First-principles data

DFT (r2SCAN) run on Ca2SSe in R-3m, #166, -0.75% (0001) biaxial strain finished: average volume per atom = 24.4 Å³ per atom
r2SCAN+rVV10 run on PdGeS4 in P2/m, #10, at p = 4 GPa finished: average volume per atom = 18.0 Å³ per atom
WC run on half-Heusler PtTiGe finished: average volume per atom = 17.5 Å³ per atom
DFT (r2SCAN) run on AlIn4PAs4 in Imm2, #44 finished: average volume per atom = 26.7 Å³ per atom
DFT (LDA) run on MoP2 in Cmc21 finished: average volume per atom = 14.3 Å³ per atom
rMS-RPBEl run on KN3 in R-3m, #166 finished: average volume per atom = 23.2 Å³ per atom; vs observed: KN3 (I4/mcm): volume = 16.62 Å³/atom (diffraction)
rMS-RPBEl run on ZrTiAs in I4/mmm finished: average volume per atom = 17.7 Å³ per atom
DFT (r2SCAN) run on Li2BaZrO4 in I-42m finished: average volume per atom = 14.1 Å³ per atom
r2SCAN-L run on half-Heusler PtMgSb, -0.5% (110) biaxial strain finished: average volume per atom = 20.9 Å³ per atom
MACE-MPA-0 (machine-learned potential) run on La2PdZnAs2O2 in P-4m2, +1.6% uniaxial strain along [100] finished: average volume per atom = 18.5 Å³ per atom
DFT (PBEsol) run on BeCa2O3 in Imm2 finished: average volume per atom = 11.3 Å³ per atom
MACE-MPA-0 (machine-learned potential) run on Cd3Mg3Se5Te in P3m1, #156, ε_[0001] = -1.6%, uniaxial finished: average volume per atom = 29.5 Å³ per atom
r2SCAN0 run on AlAgSe2 in P42/m, #84 finished: average volume per atom = 30.4 Å³ per atom; vs observed: AlAgSe2 (I-42d): volume = 23.83 Å³/atom (diffraction)
DFT (LDA) run on BaSiF6 in Fm-3m finished: average volume per atom = 18.8 Å³ per atom; vs observed: BaSiF6 (R-3m): volume = 13.08 Å³/atom (diffraction)
hybrid DFT (HSE06) run on omega-phase Ti finished: average volume per atom = 16.9 Å³ per atom; vs observed: Ti (P63/mmc): volume = 17.64 Å³/atom (diffraction)
HSE03 run on HgPb3Se2Te2 in R-3m, #166 finished: average volume per atom = 30.3 Å³ per atom